| Crystal | Space group | Theory | Cell volume per atom [Å^3/atom] | experiment |
|---|---|---|---|---|
| BeFe2B2 | P4/mbm | DFT-r2SCAN | 8 | - |
| Sc2Se3 | Fddd | DFT-r2SCAN | 24 | - |
| KBS2O8 | P1 | DFT-r2SCAN | 13 | - |
| WTa3C4 | I4/mmm | DFT-r2SCAN | 11 | - |
| KMnSb | P4/nmm | DFT-r2SCAN | 30 | volume 29.00 Å³/atom (diffraction) |
| ZnNiZr2B2 | Amm2 | DFT-r2SCAN | 13 | - |
| LiV2CrH6 | C2/m | DFT-r2SCAN | 7 | - |
| Ba4CoO5 | P4/nmm | PBE+U | 19 | - |
| Ti4Hg2N3 | P-3m1 | DFT-r2SCAN | 13 | - |
| Cs2WMn2As4 | P42/nnm | r²SCAN+rVV10 | 29 | - |
| Ba2AgP2O8 | C2/m | DFT-r2SCAN | 17 | - |
| Be2B2O5 | P2_1 | DFT-r2SCAN | 7 | - |
| TlSe-type InTlS2 | - | r²SCAN+rVV10 | 25 | InTlS2 (P63/mmc): volume 23.63 Å³/atom (diffraction) |
| GaMnLu | Amm2 | DFT-r2SCAN | 19 | - |
| FeCuNa2O4 | P2_1/m | r²SCAN+U | 10 | - |
| Gd3Ca4At17 | P1 | DFT-r2SCAN | 50 | - |
| Al4Nb | Cmcm | DFT-r2SCAN | 16 | - |
| FeNiNa2O4 | P-1 | r²SCAN+U | 10 | - |
| Sr2NH | R-3m | r²SCANh | 20 | - |
| GaAuGd | Imm2 | DFT-r2SCAN | 21 | - |
| EuF2 | P6_3/mmc | DFT-r2SCAN | 14 | EuF2 (Fm-3m): volume 16.23 Å³/atom (diffraction) |
| Cs2PdCl6 | Fm-3m | DFT-r2SCAN | 31 | - |
| wurtzite-stannite HgAg2GeS4 | - | DFT-r2SCAN | 23 | - |
| Sr3VHO4 | Pmmm | r²SCANh | 14 | - |
| Ra2OI2 | Cm | r²SCAN+rVV10 | 38 | - |
| IrTaB | Pnma | DFT-PBE | 13 | - |
| Au3RbSe2 | P-3m1 | r²SCANh | 30 | volume 28.17 Å³/atom (diffraction) |
| half-Heusler BiPdY | - | DFT-r2SCAN | 25 | - |
| AgSr2LiN2 | P4_2/mnm | DFT-r2SCAN | 19 | - |
| Mn3CoO4 | Pm | r²SCAN+U | 13 | - |
| Sn4Hf5 | P6_3/mcm | DFT-r2SCAN | 22 | - |
| FeMgLa2O6 | P2_1/c | r²SCAN+U | 12 | - |